Calculated properties

We ran PET-MAD-S 1.6 (machine-learned potential) on Bi2GeO5 (Cmc21) (+2% biaxial strain in the (001) plane) and found that its strain energy per atom is 5.854 meV atom⁻¹ and its mean in-plane stress σ∥ (positive = tensile) is 3.053 GPa. We ran HSE06 on hexagonal Ti6Al2P (No. 189) and found that its calculated VBM–CBM gap is 0.00 eV. When orthorhombic Sc9Hf2Zr (No. 71) (-1.5% [010] uniaxial strain) is calculated with PBEsol, the lowest zone-center optical phonon frequency (negative if imaginary) is 77.44 cm^-1. We ran GAM on tetragonal CsLiI2 (No. 129) (-3% [001] uniaxial strain) and found that its strain energy per atom is 3.130 meV atom⁻¹ and its σ_uniaxial (tensile > 0) is -0.685 GPa. We ran PBEsol on W3Pt (P2/m) and found that its DOS within ~0.4 eV of EF is 0.744 states/eV per atom and its maximum phonon frequency at Γ (simulation cell) is 194.6 cm^-1. When hexagonal LaRhP (No. 187) is calculated with PBEsol, the Debye temperature from elastic wave velocities is 272.4 K. When tetragonal MnV3P2 (No. 107) is calculated with PET-OMat-S (machine-learned potential), the V/N is 12.7 Å³ per atom. We ran HISS on tetragonal ZnP2 (+2% biaxial strain parallel to (001)) and found that its calculated VBM–CBM gap is 2.39 eV. Experimentally, unstrained ZnP2 (P41212) has a band gap of 2.14 eV (300 K, indirect absorption edge). We ran MACE-MPA-0 (machine-learned potential) on tetragonal RhPt2Mg3 (No. 123) and found that its Voigt–Reuss–Hill shear modulus is 33.88 GPa, its Hill-averaged Young's modulus is 92.58 GPa, its elastic stiffness constant C11 is 121.8 GPa, its elastic stiffness constant C12 is 114.1 GPa, its elastic stiffness constant C13 is 102.8 GPa and its elastic stiffness constant C33 is 161.3 GPa. When Cr2Ni (Fd-3m) is calculated with PET-OMat-S (machine-learned potential), the V/N is 11.7 Å³ per atom. When trigonal Rb2TiCl6 (No. 164) is calculated with r2SCAN (remark: without LO-TO splitting), the maximum zone-center phonon frequency (no LO-TO splitting) is 324 cm^-1. We ran PBEsol on cubic Ba4O3F (No. 221) and found that its lowest zone-center optical phonon frequency (negative if imaginary) is 84.21 cm^-1, its total EPC strength λ is 0.356 and its electron mean free path (EMFP) at 300 K is 7.301 nm. We ran PBEsol on tetragonal LuMgNO (No. 123) (+3% biaxial strain parallel to (110)) and found that its V/N is 12.3 Å³ per atom. We ran PBEsol on orthorhombic KRbF4 (No. 65) and found that its V/N is 17.5 Å³ per atom. When SrYNO (P4/mmm) (on the lattice of CaYNO) is calculated with PBEsol (remark: doubtful: the gap is so narrow that the bands may be crossed or inverted), the calculated min. direct gap is 0.115 eV. We ran HSE06 on stannite Cu2HgSnSe4 (I-42m) (+1.5% shear strain between [001] and [110]) and found that its calculated VBM–CBM gap is 0.30 eV. In the lab, unstrained Cu2HgSnSe4 (tetragonal, I-42m) shows a band gap of 0.17 eV. When triclinic CdPb3Ga4O10 (No. 1) is calculated with MS-B86bl (remark: doubtful: it includes the strain energy of another functional's geometry), the formation energy from the elements is -1.31 eV per atom. We ran PET-OMat-S (machine-learned potential) on orthorhombic Cu2HgZrSe2Te2 (No. 42) (+2% biaxial strain parallel to (100)) and found that its V/N is 28.4 Å³ per atom. We ran r2SCAN on orthorhombic CsLaCdTe3 (No. 63) and found that its a-axis length is 4.698 angstrom, its lattice constant b is 17.03 angstrom, its c is 12.30 angstrom, its D_calc is 5.174 g cm⁻³, its mean NN distance is 3.084 angstrom and its mean interatomic distance between cadmium and its 4 nearest neighbouring atoms is 2.865 angstrom. In experiments on it, a = 4.639, b = 16.702, c = 12.168 Å (293 K, diffraction, on the paper's own axes) and the density is 5.404 g/cm³ (orthorhombic, calculated from X-ray cell). We ran HSE06 on orthorhombic BeZnSe2 (No. 33) (external pressure of 3 GPa) and found that its calculated VBM–CBM gap is 3.87 eV. When monoclinic K2H2SSe (No. 6) is calculated with PBEsol, the compression modulus is 15 GPa. When monoclinic PdSe2 (No. 14) (external pressure of 3 GPa) is calculated with PET-OMat-S (machine-learned potential) (remark: without LO-TO splitting), the maximum zone-center phonon frequency (no LO-TO splitting) is 216 cm^-1. As measured, PdSe2 (orthorhombic puckered pentagonal layered, Pbca) at ambient pressure has a highest zone-centre phonon of 271.5 cm⁻¹ (300 K, Raman). We ran r²SCAN+SOC on SrIn2P2 (R-3m) and found that its directionally averaged hole effective mass (harmonic mean) is 0.144 m_0. When trigonal SrLaPt2As2 (No. 164) is calculated with r2SCAN, the phonon-induced electrical resistivity parallel to the basal plane at 300 K is 16.50 μΩ cm, the c-axis resistivity due to electron-phonon scattering at 300 K is 1131 μΩ cm, the total EPC strength λ is 0.304 and the electron mean free path (EMFP) at 300 K is 12.63 nm. We ran WC on Sc2Se2Te (Immm) and found that its calculated VBM–CBM gap is 0.63 eV. We ran PBEsol on monoclinic Hf3ZrPb8 (No. 8) and found that its V/N is 24.5 Å³ per atom. When monoclinic In2SbGaAlAs5 (No. 8) (+4.5% [001] uniaxial strain) is calculated with r2SCAN, the strain energy per atom is 9.906 meV atom⁻¹ and the σ_uniaxial (tensile > 0) is 2.770 GPa. When trigonal SrCr2Sb2 (No. 164) is calculated with PBEsol, the isotropic aggregate VS is 1.984 km/s and the Debye temperature from elastic wave velocities is 221.0 K. We ran DD-RSH-CAM on InAlP2 (P-4m2) and found that its calculated min. direct gap is 2.409 eV. In experiments on In0.5Al0.5P (zincblende random alloy, F-43m), the smallest direct gap is 2.6 eV (film, low-temperature optical absorption). When r-BN (No. 160) is calculated with rev-vdW-DF2 (remark: without LO-TO splitting), the maximum zone-center phonon frequency (no LO-TO splitting) is 1344 cm^-1. Experimentally, it has a highest zone-centre phonon of 1366 cm⁻¹ (rhombohedral, ABC stacking, powder, Raman spectroscopy). We ran r2SCAN on Cu2ZnSiSSe3 (Cm) (+1.6% biaxial strain in the (001) plane) and found that its lowest zone-center optical phonon frequency (negative if imaginary) is 68.05 cm^-1. We ran LDA on LaYO2H2 (P-4m2) and found that its V/N is 13.0 Å³ per atom.